First-principles data

crystal & symmetry & case & observed & theory & remark & result \\
\hline
Al5PAs4 & I-4 & - & - & PBEsol & - & bulk modulus 75 GPa \\
ScInN2(001) surface & I4_1/amd & 4.5 Å film & - & LAK & - & theoretical band gap 0.4 eV \\
Th2SeS5 & Pm & 2D slab, 1 layer & - & HSEsol & - & theoretical band gap 2.7 eV \\
Nb3WSi8 & Immm & neutral Nb vacancy (site 2 of 2), 36-atom cell, from the pure elements & - & PBE & - & formation energy 4.8 eV \\
HfSi3O8 & C2/m & nitrogen substitutional on oxygen (N_O) (site 2 of 3), 6.25% N & - & HSE06@PBE & - & theoretical widest gap near the Fermi level 2.822 eV; theoretical gap between filled and empty levels 2.559 eV; net spin moment of the cell 1 μB; largest spin moment on one atom 0.265 μB \\
Ni3Sn-type Ti3In & - & - & - & PBEsol & doubtful: the average over energy may be far from the value at the Fermi level itself, and can even change the other way & density of states within about 0.4 eV of the Fermi level 1.198 states/eV per atom \\
hexagonal WSi2 & P6222 & - & WSi2 (I4/mmm): formation enthalpy = -91.8 kJ/mol & WC & doubtful: it includes the strain energy of another functional's geometry & formation energy -0.3 eV/atom \\
CdZnO2 & Pmm2 & neutral Cd vacancy, under +1% of biaxial strain in the (100) plane (on the ordered crystal's own axes), 32-atom cell & - & PBE & - & net spin moment of the cell 1.91 μB; largest spin moment on one atom 0.259 μB \\
Sc3AlN4 & C2/m & neutral scandium on the aluminum site (Sc_Al), 32-atom cell & - & r2SCAN & - & theoretical widest gap near the Fermi level 0.563 eV; theoretical gap between filled and empty levels 0.563 eV \\
Al2Cu(10-10) surface & P-3m1 & 10.0 Å film & - & PET-OMat-S (machine-learned potential) & - & surface energy 1.0 J/m2 \\
TaNbN2 & Amm2 & - & - & PET-OMat-S (machine-learned potential) & - & formation energy -1.2 eV/atom \\
Mg4CdO5 & Immm & - & - & MACE-MPA-0 (machine-learned potential) & - & bulk modulus 142 GPa \\
zinc-blende GaBi & F-43m & (110) surface, 6.7 Å film & - & PBEsol & - & surface energy 0.4 J/m2 \\
Cs2CdHgCl6 & Fm-3m & - & - & PBE & doubtful: the cell and its end members may not have kept one structure & energy of mixing from CsCdCl3 and CsHgCl3 in the Pm-3m structure 4.042 meV/atom \\
Ge2Si & P2_1/m & boron substitutional on silicon (B_Si), 1 in 8 & - & PBE & doubtful & substitution energy 0.8 eV \\
MnZnF2Cl2 & Cmmm & - & - & PBEsol & - & lattice constant a 6.786 Å; lattice constant b 8.278 Å; lattice constant c 3.392 Å; density 3.996 g/cm³; mean distance to the nearest neighbour 2.205 Å; shortest distance between two atoms 2.114 Å \\
niobium gallium carbide (Nb2GaC) & P6_3/mmc & - & a = 3.13, c = 13.56 Å (powder), density = 7.73 g/cm³ (theoretical density from lattice parameters) & LDA & - & lattice constant a 3.094 Å; lattice constant c 13.33 Å; density 8.041 g/cm³; mean distance to the nearest neighbour 2.309 Å; shortest distance between two atoms 2.152 Å \\
titanium(II) oxide (TiO) & Pm-3m & fluorine substitutional on oxygen (F_O), 1 in 12 & - & SevenNet-l3i5 (machine-learned potential) & - & substitution energy 0.1 eV \\
TlGaSeTe & P4/mbm & (100) surface, 12.7 Å film & - & PBE & - & surface energy 0.1 J/m2 \\
HfWO4 & Cmmm & - & - & CHGNet 0.3.0 (machine-learned potential) & doubtful: it relaxed to a cell whose proportions differ from the given one's by over 8% & lowest optical phonon at the zone centre (negative if imaginary) -387.7 cm⁻¹ \\
SnSi4CGe4 & Cm & - & - & PBEsol & - & density of states within about 0.4 eV of the Fermi level 0.118 states/eV per atom \\
PtPdGeSi(100) surface & Pmn2_1 & 3.6 Å film & - & PBE & doubtful: it includes the strain energy of another functional's geometry & surface energy 0.9 J/m2 \\
rhombohedral tungsten(IV) sulfide & - & 2D slab, 3 layers & bulk WS2 (3R, R3m): smallest direct gap = 2.06 eV (77 K, A exciton transition energy, exciton binding not added) & LDA & - & theoretical smallest direct gap 1.739 eV \\
Ba3Ac & P6_3/mmc & lanthanum substitutional on barium (La_Ba), 1 in 18 & - & PBEsol & - & density of states within about 0.4 eV of the Fermi level 1.685 states/eV per atom \\
NaLiSe & F-43m & - & - & SevenNet-l3i5 (machine-learned potential) & - & bulk modulus 26 GPa \\
SnPt2S3Se3 & Cm & sheet, 2 layers & - & PBE+D3(BJ) & - & cleavage energy 0.5 J/m2 \\
WMo3Se2Te6 & P-6m2 & iodine substitutional on selenium (I_Se), 1 in 6 & - & vdW-DF-cx & doubtful & net spin moment of the cell 0.000 μB; largest spin moment on one atom 0.000 μB \\
BiSbSeTe2 & R3m & 2D slab, 1 layer & - & PBE+D3(BJ) & - & electron effective mass 0.10 m_e \\
BaCuP & P6_3/mmc & sulfur substitutional on phosphorus (S_P), 1 in 8 & - & r2SCAN & doubtful & density of states within about 0.4 eV of the Fermi level 0.211 states/eV per atom \\
Ti7PtSi8 & Pm & arsenic substitutional on silicon (As_Si) (site 1 of 8), 1 in 16 & - & r2SCAN & - & density of states within about 0.4 eV of the Fermi level 0.535 states/eV per atom \\
NiFe(10-10) surface & R-3m & 3.6 Å film & - & EAM (force field) & - & surface energy 1.8 J/m2 \\
Nb4TaC5 & Amm2 & - & - & PET-MAD-S 1.6 (machine-learned potential) & - & volume 12 Å³/atom \\